With HSE06 hybrid DFT, we obtain for CdB2O4 (cadmium metaborate) in I4/m, no. 87 (uniaxial strain ε = -2.4% along [001]) an effective mass of electrons of 0.63 m0.
Calculations on HfZrGe2O8 in P-42m, no. 111 with DFT-LDA (remark: doubtful) yield a harmonic mean of the directional hole effective masses of 1.625 m0.
With r2SCAN+D3(BJ), we obtain for C18H12N2Se2 in P-1 (at 2 GPa) a density of states N(E) averaged over approximately E_F ± 0.4 eV of 0.052 states/eV per atom.
Calculations on HgFeRh4Al2 in P4/mmm with HSE06 hybrid DFT (remark: without LO-TO splitting) yield an ω_max(Γ) of 330 1/cm.
With DFT (PBEsol), we obtain for NbRh2Zn in I4/mmm, no. 139 a density of states N(E) averaged over approximately E_F ± 0.2 eV of 0.380 states/eV per atom, a mean Fermi velocity ⟨v_F⟩ of 5.699 10⁵ m/s, an arithmetic mean of the Voigt and Reuss shear moduli of 83.17 GPa, an E_Hill of 223.0 GPa, a C11 of 291.5 GPa and a C12 of 188.4 GPa.
Calculations on BeCd3TeS3 in Amm2, no. 38 with r2SCAN meta-GGA (remark: doubtful: two programs disagree under PBEsol) yield a volume of 24.6 A^3/atom.
With r2SCAN meta-GGA, we obtain for TlRuCrO6 in P312, no. 149 (remark: doubtful: the cells may be in different spin or electronic states, so their differences needn't come from the stated change) a density of states N(E) averaged over approximately E_F ± 0.2 eV of 0.516 states/eV per atom and a near-E_F spin polarization of 81.83 %.
Calculations on Zr2Fe8SiGe3 in Amm2, no. 38 (antiferromagnetic order between adjacent (100) planes) with HISS yield a volume of 14.9 A^3/atom.
With HISS, we obtain for BiCrCl6 in C2, no. 5 (up-up-down spin configuration) a largest on-site spin moment of 2.798 μ_B and a relative energy (ferromagnetic start = 0) of -0.725 meV per Cr atom.
Calculations on AlPGeS in P3m1, no. 156 with LDA+SOC yield an effective mass of electrons of 0.51 m0.
With HSE06 hybrid DFT, we obtain for Li2SnGeS4 in Cm, no. 8 a calculated energy band gap of 2.50 eV.
With GW (G₀W₀@PBEsol), we obtain for SrAg2F8 in I422 a reflectance at 589 nm of 5.005 %, a 589 nm refractive index of 1.576, an extinction coefficient k at 589 nm of 0.000, a 193 nm refractive index of 2.016 and an extinction coefficient k at 193 nm of 0.167.
With LDA+SOC, we obtain for TiMoN2 in P4/mmm, no. 123 a calculated energy band gap of 0.00 eV.
Calculations on AuS in Fm-3m with rev-vdW-DF2 yield a volume of 17.9 A^3/atom.
Calculations on Mg2SnSiAs4 in I-4, no. 82 ((100) biaxial strain, ε = -1%) with mTASK yield an absorption edge at α = 10 μm⁻¹ of 2.863 eV, a reflectance at 589 nm of 23.97 %, a 589 nm refractive index of 2.919, an extinction coefficient k at 589 nm of 0.000, a 193 nm refractive index of 2.117 and an extinction coefficient k at 193 nm of 2.117.
With r2SCAN+D3(BJ)-ATM, we obtain for C4H6N4O3S2 in P-1 a calculated lowest direct band-gap energy E_dir of 3.655 eV.
Calculations on Rb4Mg2SnSi in Amm2 with GW (G₀W₀@r2SCAN) yield a calculated lowest direct band-gap energy E_dir of 0.845 eV.
Measurements on HgO (Imm2) find a volume of 16.13 Å³/atom (diffraction). With vdW-DF-C09, we obtain for cinnabar-type mercuric oxide a volume of 14.9 A^3/atom.
Calculations on MoRh in P4/mmm, no. 123 ((001) biaxial strain, ε = -1.6%) with PET-OMat-S (machine-learned potential) yield an energy relative to the unstrained structure of 11.15 meV per atom and a mean in-plane stress σ_∥ (positive = tensile) of -7.688 GPa.
With SevenNet-0 (machine-learned potential), we obtain for CoPd3Pt3 in R3m, no. 160 a lowest zone-center optical phonon frequency (negative if imaginary) of 28.59 1/cm.
With DFT (PBEsol), we obtain for La8Sb2Te4SeS in C2/m, no. 12 a B_0 of 64 GPa.
Calculations on BaSrHg2Sb2 in P-3m1, no. 164 (under 2 GPa pressure) with r2SCAN meta-GGA yield a density of states N(E) averaged over approximately E_F ± 0.2 eV of 0.297 states/eV per atom.
With HSE06 hybrid DFT, we obtain for KPbTa2O6 in Fm-3m a calculated energy band gap of 0.00 eV.
Measurements on GeO2 (P3121) find a band gap of 6.6 eV (hexagonal, quartz type). Calculations on α-quartz GeO2 in P3121 with ωB97X yield a calculated energy band gap of 10.55 eV.